Calculated properties

| compound | symmetry | case | functional | remark | result | experiment |
|---|---|---|---|---|---|---|
| TiVO4 | Cmmm | (010) surface, 6.6 Å film | GGA-PBE | - | largest spin moment on one atom 0.756 μB | - |
| ScZrCu2 | P4/mmm | (110) surface, 4.5 Å film | GGA-PBEsol | - | surface energy 1.57 J/m2 | - |
| RuSeTe | Pmn21 | (100) surface, 5.9 Å film | GGA-PBE | - | work function 4.76 eV | - |
| orthorhombic Mg3AsP | Cmme | - | PW91 | doubtful: the cell and its end members may not have kept one structure | energy of mixing from Mg3P2 and Mg3As2 in the Pn-3m structure 1.511 meV/atom | - |
| rhombohedral YbBaPBr (11-20) | R3m | 8.9 Å thin film | GGA-PBE | - | surface energy 0.57 J/m2 | - |
| monoclinic AuPt3La2Si4 | C2 | neutral interstitial N atom, 30-atom supercell | AM05 | - | density of states within about 0.4 eV of the Fermi level 0.390 states/eV per atom | - |
| BiSbSe3 | - | two-dimensional (2D) nanosheet | revPBE+D3(BJ) | - | electron affinity 4.96 eV | - |
| BiSbTe3 | - | Sn atom occupying a Sb lattice site in a sheet, on 1 of 4 sublattice sites | PW91 | doubtful: the moment doesn't fit the electron count, so bands are partly filled on this k-mesh | net spin moment of the cell 0.772 μB; largest spin moment on one atom 0.102 μB | - |
| trigonal ordered Ta0.5Nb0.5S1.5Se0.5 | P3m1 | Sb atom occupying a Nb lattice site, on 1 of 4 sublattice sites | PBE+D3(BJ) | - | density of states within about 0.4 eV of the Fermi level 0.530 states/eV per atom | - |
| monoclinic ordered Sc0.6In0.4N | C2/m | neutral missing N atom (next to 4 In and 2 Sc), 30-atom supercell, referenced to the pure elements | PET-OMAD-S (machine-learned potential) | - | formation energy 1.71 eV | - |
| α-ZrSi | Pnma | (001) surface, 10.6 Å film | SevenNet-0 (machine-learned potential) | - | surface energy 2.11 J/m2 | - |
| orthorhombic AuCa2N | Cmcm | - | WC | - | formation energy -1.00 eV/atom | - |
| orthorhombic MoTiSi4 (110) | F222 | 8.0 Å thin film | GGA-PBEsol | - | density of states within about 0.2 eV of the Fermi level 0.494 states/eV per atom | - |
| orthorhombic GeSi2 | Imm2 | neutral missing Ge atom, 30-atom supercell | r²SCAN | - | mean outward shift of the defect site's first shell of neighbours -0.261 Å; largest shift of a host atom 0.485 Å | - |
| tetragonal Sn5Li2 | P4/mbm | Bi atom occupying a Sn lattice site (site 2 of 2), with 10% bismuth | r²SCAN | doubtful | density of states within about 0.4 eV of the Fermi level 0.294 states/eV per atom | - |
| monoclinic W2NbS4Se2 | Cm | I atom occupying a S lattice site (site 3 of 4), on 1 of 12 sublattice sites | r²SCAN | - | density of states within about 0.4 eV of the Fermi level 0.217 states/eV per atom | - |
| rock-salt TiN | Fm-3m | (110) surface, 17.8 Å film | GGA-PBE | doubtful: it includes the strain energy of another functional's geometry | surface energy 2.65 J/m2 | - |
| hexagonal Hg3Li (0001) | P63/mmc | 7.2 Å thin film | r²SCAN | - | distance between the film's outermost nuclei 5.166 Å | - |
| Cs3Rb3Cl3I2Br | Cmm2 | - | GGA-PBE | - | mean electron effective mass 0.32 m_e | - |
| ε-lutetium(III) sulfide (0001) | - | 12.0 Å thin film | AM05 | - | ionization energy 6.90 eV | - |
| Ge2SiN4 | R3m | neutral Si vacancy (4-fold site), 28-atom cell, from the pure elements | GGA-PBE | - | formation energy 9.31 eV | - |
| beta-trisilicon tetranitride (0001) | P63/m | 5.8 Å thin film | GGA-PBEsol | - | ionization energy 6.23 eV | - |
| AgIn | C2/m | (100) surface, 7.2 Å film | r²SCAN | - | density of states within about 0.2 eV of the Fermi level 0.319 states/eV per atom | - |
| diamond cubic elemental silicon (111) | - | H-terminated 9.5 Å slab | GGA-PBE | - | ionization energy 4.84 eV | - |
| cubic AuAg3Mg4 | Im-3m | Sn atom occupying a Mg lattice site, on 1 of 16 sublattice sites | r²SCAN | - | substitution energy 0.62 eV | - |
| calcium dibromide | - | neutral missing Br atom in a sheet, 36-atom supercell | PBE+D3(BJ) | doubtful | ionization energy 4.48 eV | - |
| orthorhombic TiHfN | Cmmm | Fe atom occupying a Ti lattice site, on 1 of 8 sublattice sites | WC | - | density of states within about 0.4 eV of the Fermi level 0.537 states/eV per atom; spin polarisation near the Fermi level 3.06 %; net spin moment of the cell 1.632 μB; largest spin moment on one atom 1.578 μB | - |
| CrBr3 | R-3 | - | rev-vdW-DF2 | - | computed band gap 1.32 eV | optical gap = 1.48 eV (1.6 K, photoluminescence) |
| C49 zirconium disilicide | - | neutral missing Zr atom, 30-atom supercell | r²SCAN | - | density of states within about 0.4 eV of the Fermi level 0.228 states/eV per atom | - |
| orthorhombic NiTiSi (100) | Pnma | 6.1 Å thin film | PET-OMat-S (machine-learned potential) | - | surface energy 2.46 J/m2 | - |
| MgGeNSb | P3m1 | neutral Ge interstitial, 36-atom cell | DFT-LDA | - | density of states within about 0.4 eV of the Fermi level 0.144 states/eV per atom | - |
| tetragonal PtW | P4/mmm | - | GGA-PBEsol | - | computed band gap 0.00 eV | - |